Computed values

According to PET-OMAD-S (machine-learned potential), KCd4P3 (R-3m) (-3% biaxial strain in the (0001) plane) has a volume of 22.9 A^3/atom. As measured, unstrained KCd4P3 (R-3m) has a volume of 24.20 Å³/atom (200 K, diffraction).
According to SevenNet-l3i5 (machine-learned potential), BaAg2ZrTe4 (Cmm2, No. 35) ([100] axis strained uniaxially by +2%) has a minimum optical phonon frequency ω_min at the Γ point (imaginary modes negative) of 25.30 cm⁻¹.
At the MS2 level, ordered Ba0.5Ca0.5Cu2O2 (I-4m2, No. 119) shows a directional harmonic mean hole mass ⟨1/mh*⟩⁻¹ of 2.671 m_0.
At the DFT (PBE) level, TiTaRu2 (Fm-3m, No. 225) shows a mass per unit volume of 11.68 g/cc, a mean distance to the closest neighbouring atom of 2.710 Å, a cell parameter a of 6.259 Å and a mean distance between the ruthenium site and the 8 closest atoms of 2.710 Å.